Calculations on ordered PbS0.5Se0.5 in R-3m with PBEsol yield a calculated smallest direct gap of 0.172 eV. Experiment gives PbS0.5Se0.5 (alloy, Fm-3m) a band gap of 0.33 eV (300 K).

With HSE06@PBE, we obtain for the indium gallium aluminum nitride InGa3Al2N6 in R3 a calculated smallest direct gap of 3.230 eV.

With PBEsol0, we obtain for the lead tin oxide PbSnO3 in P4mm a calculated smallest direct gap of 4.636 eV. Experimentally, PbSnO3 (Fd-3m) has a band gap of 2.8 eV (powder, UV-vis diffuse reflectance).

With PBE0, we obtain for the gallium titanium oxide Ga2TiO5 in C2/c (ε_[010] = +1.6%, uniaxial) a calculated smallest direct gap of 4.838 eV.

Calculations on Al2PSb in R3m (at 4 GPa) with PBE+D3(BJ) yield a calculated smallest direct gap of 0.535 eV.

With HSEsol, we obtain for the magnesium aluminum zirconium oxide MgAl2ZrO6 in R32 a calculated smallest direct gap of 5.327 eV.

With TPSS, we obtain for α-PbO2-type MgH2 (+2% (001) biaxial strain, out-of-plane dimension fixed) a calculated smallest direct gap of 4.173 eV.

Calculations on wurtz-stannite Li2CdSnS4 (+3.6% (001) biaxial strain, out-of-plane dimension fixed) with PBEsol yield a calculated smallest direct gap of 1.689 eV. Measurements on unstrained Li2CdSnS4 (Pmn21) find an optical gap of 3.26 eV (diffuse-reflectance spectroscopy).

Calculations on the lithium silver antimonide Li2AgSb in F-43m with GW (G₀W₀@PBE) yield a calculated smallest direct gap of 0.556 eV.

With PBE, we obtain for ordered Hf0.5Zr0.5S2 in P-4m2 (lattice parameters set to HfVS4 values) a calculated smallest direct gap of 0.710 eV.

Calculations on Ge3N4 in I-43d (external pressure of 15 GPa) with PBEsol yield a calculated smallest direct gap of 2.653 eV.

Calculations on the hafnium zirconium oxide HfZr2O6 in P-3m1 with HSE06 yield a calculated smallest direct gap of 5.401 eV.

With HSE06@PBE, we obtain for rhombohedral KNbO3 (uniaxially strained by +2% along [0001], zero transverse strain) a calculated smallest direct gap of 5.346 eV.

Calculations on ordered MoSe0.5Te1.5 in P3m1 (+2.4% (0001) biaxial strain, out-of-plane dimension fixed) with HSE06@PBE yield a calculated smallest direct gap of 1.157 eV.

Calculations on cubic ZrO2 (external pressure of 5 GPa) with WC yield a calculated smallest direct gap of 3.723 eV. Experimentally, ZrO2 (monoclinic, P21/c) at ambient pressure has a smallest direct gap of 5.3 eV (electron energy loss spectroscopy).

Calculations on Si2GeO6 in C222 ((001) biaxial strain, ε = -2.4%) with HSE06@PBE yield a calculated smallest direct gap of 6.411 eV.

Calculations on 2H-CuInO2 in P63/mmc ((11-20) biaxial strain, ε = -1.6%) with LDA yield a calculated smallest direct gap of 0.795 eV.

With PBEsol, we obtain for WMo3Se2Te6 in P3m1 (+3% biaxial strain in the (0001) plane) (remark: doubtful: the gap is so narrow that the bands may be crossed or inverted) a calculated smallest direct gap of 0.463 eV.

Calculations on HfO2 in Pca21 with HSE06@PBE yield a calculated smallest direct gap of 6.482 eV. As measured, HfO2 (monoclinic, P21/c) has a smallest direct gap of 5.61 eV (powder, 300 K, diffuse reflectance).

Calculations on the gallium niobium oxide GaNbO4 in Cmmm with GW (G₀W₀@PBE) yield a calculated smallest direct gap of 2.769 eV.

Calculations on MgZnO2 in P3m1 with LDA yield a calculated smallest direct gap of 1.607 eV. Experimentally, MgZnO2 (alloy, P63mc) has a band gap of 4.5 eV (film).

With PBE, we obtain for rock-salt CaSe in Fm-3m a calculated smallest direct gap of 2.984 eV. As measured, it has a smallest direct gap of 4.9 eV.

Calculations on Zn2GeSiN4 in Pc ((001) biaxial strain, ε = +1.5%) with HSE06@PBE yield a calculated smallest direct gap of 4.026 eV.

Calculations on the cadmium tin oxide CdSnO3 in C2/m ((001) biaxial strain, ε = -1%) with LAK yield a calculated smallest direct gap of 1.370 eV. As measured, unstrained CdSnO3 (Pnma) has a band gap of 3.0 eV (powder).